Simulation summary

crystal  symmetry  case  method  result  expt.
SnRu2Se4 (tin ruthenium selenide)  Pc  -  r2SCAN+rVV10  E_f -0.42 eV atom⁻¹  -
ordered BaSn0.5Ge0.5O3  P212121  -  DFT-r2SCAN  E_f -2.44 eV atom⁻¹  -
rhombohedral perovskite BiAlO3(01-12) surface  -  -  DFT-r2SCAN  surface energy σ 0.88 J/m2  -
Mg3IrO6 (magnesium iridium oxide)  P-31c  -  DFT-r2SCAN  shear modulus of elasticity 58 GPa; modulus of elasticity 154 GPa  -
BeP2N4  I-4  -  DFT-r2SCAN  E_f -0.75 eV atom⁻¹  -
ordered W0.5Mo0.5Re2C2(10-13) surface  P-6m2  -  DFT-r2SCAN  surface energy σ 3.79 J/m2  -
BeO (beryllium oxide)  Pnma  -  DD-r2SCANH  calculated band gap Eg 10.83 eV  BeO (wurtzite, P63mc): band gap = 10.6 eV
ScOsO4 (scandium osmium oxide)  I41md  transition: Néel  HSE06 fit to orders, Monte Carlo  T_N (HSE06, fit to magnetic configurations) 283 K  -
MgPdBi2  Pmn21  -  r2SCAN+rVV10  E_f -0.34 eV atom⁻¹  -
AgAuCF6  P-1  -  r2SCAN+rVV10  largest atom-resolved magnetic moment 0.33 μB; saturation magnetisation μ_0M_s 0.00 T; unsigned degree of spin polarisation at EF 0.00 %; ferromagnetic stabilization energy relative to the lowest competing magnetic order -22 meV per magnetic atom  -
Mn2TaV3Sb2Te4  P-3m1  -  r2SCAN+rVV10  crystal density 7.30 g/cm3; E_compound − E_competing phases 79 meV atom⁻¹; E_coh per atom 4.19 eV atom⁻¹; density of states at the Fermi energy 0.16 per eV per atom  -
LuTaRu4Sn2 intermetallic  I41/amd  (102) facet  DFT-r2SCAN  surface energy σ 2.07 J/m2  -
CaSiP2  I-42d  -  DFT-r2SCAN  net magnetization 0.00 Bohr magnetons per atom  -
CaSi10N14(11-20) surface  P3m1  -  DFT-r2SCAN  surface energy σ 2.14 J/m2  -
InHf3N5  P-1  -  DFT-r2SCAN  crystal density 10.16 g/cm3; E_compound − E_competing phases 53 meV atom⁻¹; E_coh per atom 6.47 eV atom⁻¹  -
La4MgMo2O12 (lanthanum magnesium molybdenum oxide)  P-1  -  r2SCAN+U  net magnetization 0.00 Bohr magnetons per atom  -
B14Se5  Cmcm  -  r2SCAN+rVV10  B0 90 GPa  -
Mg2TaN3  Immm  -  B3LYP  mean atomic volume 10.4 Å3/atom  -
SrFeSiO4  P1  -  r2SCAN+U  E_f -2.75 eV atom⁻¹  -
ZnCrF4  P-1  -  r2SCAN+U  mean atomic volume 12.3 Å3/atom  -
Ba2Cu2Se3 (barium copper selenide)  Imm2  -  DFT-r2SCAN  net magnetization 0.00 Bohr magnetons per atom  -
La3Cu2InO9 (lanthanum copper indium oxide)  P-3c1  (11-20) facet  r2SCAN+U  surface energy σ 1.10 J/m2  -
Sr4SnO5 (strontium tin oxide)  P1  -  DFT-r2SCAN  crystal density 5.32 g/cm3; E_compound − E_competing phases 91 meV atom⁻¹; E_coh per atom 5.08 eV atom⁻¹  -
BiRhRuO6 (bismuth rhodium ruthenium oxide)  P1  -  r2SCAN+rVV10  crystal density 8.06 g/cm3; E_compound − E_competing phases 66 meV atom⁻¹; E_coh per atom 4.68 eV atom⁻¹; density of states at the Fermi energy 0.15 per eV per atom  -